DFT results

DFT-LDA run on β-HfNI finished: reciprocal of the direction-averaged inverse hole effective mass = 0.523 m_e
MS2 run on S2 Ta1 (R-3m, rhombohedral), freestanding sheet, 4 ML finished: vacuum work function = 5.2 eV [experiment: S2 Ta1 (P63/mmc): work function 5.6 eV]